Calculated properties

With HISS+SOC, we obtain for Al₂Ag₂SSe₃ (space group C2) a calculated E_gap of 2.96 eV.
Calculations on C₅N₄ (space group R3c) with HSE06+D3(BJ) yield a calculated E_gap of 7.48 eV.
Calculations on SnHf₂S₄TeSe (space group Cm) with r2SCAN-L yield a calculated E_gap of 0.00 eV.
Calculations on Ir₃LuB₂ (space group P6/mmm) with DFT-HSE06 yield a calculated E_gap of 0.00 eV.
Calculations on hafnium disulfide (HfS₂) (space group R3̄m) (-0.5% [0001] uniaxial strain) with GW (G0W0 from r2SCAN) (remark: doubtful: the step to a band edge, which was taken from another method's bands, may not hold here) yield a calculated E_gap of 2.17 eV. As measured, unstrained HfS2 (hexagonal) has a band gap of 2.0 eV (indirect).
Calculations on SnTe (space group Pnma) (at 3 GPa) with r2SCAN+SOC yield a calculated E_gap of 0.00 eV. As measured, SnTe (phase not stated) at ambient pressure has a band gap of 0.3 eV (4 K, approximate).
Calculations on orthorhombic MgSiN2 (space group Pna21) (-2.4% uniaxial strain along [100]) with M05 yield a calculated E_gap of 7.03 eV. Measurements on unstrained MgSiN2 (wurtzite-type superstructure, orthorhombic, Pna21) find a band gap of 5.6 eV (powder, X-ray absorption and emission spectroscopy).
Calculations on strontium aluminate (SrAl₂O₄) (space group Fd3̄m) with HISS yield a calculated E_gap of 5.99 eV. In experiments on SrAl2O4 (P21), the optical gap is 6.5 eV (onset of fundamental absorption in VUV spectra).
With DFT-r2SCAN, we obtain for AlGaInP₃ (space group Pmm2) (using the InGaAlAs₃ cell parameters) a calculated E_gap of 1.33 eV.
Calculations on TeP₂O₆F₂ (space group P3̄) (under biaxial strain of +1% in the (0001) plane, other dimensions fixed) with r2SCANh yield a calculated E_gap of 4.96 eV.
Calculations on magnesium selenate (MgSeO₄) (space group I4̄) with HISS yield a calculated E_gap of 7.55 eV.
Calculations on ZrMg₆O₈ (space group Fm3̄m) with evGW@r2SCAN yield a calculated E_gap of 7.76 eV.
Calculations on GaAsS₄ (space group I4̄) with PBE0 yield a calculated E_gap of 3.64 eV.
With HISS, we obtain for zircon lutetium orthovanadate a calculated E_gap of 5.39 eV. Experimentally, LuVO4 (I41/amd) has a band gap of 3.76 eV (optical absorption).
Calculations on InGaSb2 (space group Pmc21) with DFT-PBEsol yield a calculated E_gap of 0.00 eV. Measurements on Ga0.5In0.5Sb (alloy, F-43m) find a band gap of 0.34 eV.
With DFT-HSE06, we obtain for Sn₂YLa (space group P4/mmm) (using the LaYAl₂ cell parameters) a calculated E_gap of 0.00 eV.
With DD-RSH-CAM, we obtain for GaAlSrSe₄ (space group Ama2) a calculated E_gap of 4.04 eV.
With vdW-DF-cx, we obtain for Rb2BiSbO4 (space group C2) (-3% uniaxial strain along [100]) (remark: doubtful: it relaxed to a cell whose proportions differ from the given one's by over 8%) a calculated E_gap of 1.72 eV.
Calculations on VLi₂RbO₄ (space group I4̄2m) (using the KLi₂VO₄ cell parameters) with DFT-HSE06 yield a calculated E_gap of 5.26 eV.
With DFT-HSE06, we obtain for Ga3AlBP5 (space group Imm2) (on the lattice of Ga3AlBAs5) a calculated E_gap of 1.64 eV.
Calculations on rhombohedral tricalcium silicate (uniaxial ε_[0001] = +1%, ε⊥ = 0) with DFT-HSE06 yield a calculated E_gap of 4.84 eV.
Calculations on Hg₃CaF₈ (space group Pm3̄m) with DFT-HSE06 yield a calculated E_gap of 3.68 eV.
With DFT-HSE06, we obtain for ScTiN (space group P-6m2) (on the lattice of ScZrN) a calculated E_gap of 0.00 eV.
With HSE12, we obtain for Sn2Si2CGe3 (space group Amm2) a calculated E_gap of 0.00 eV.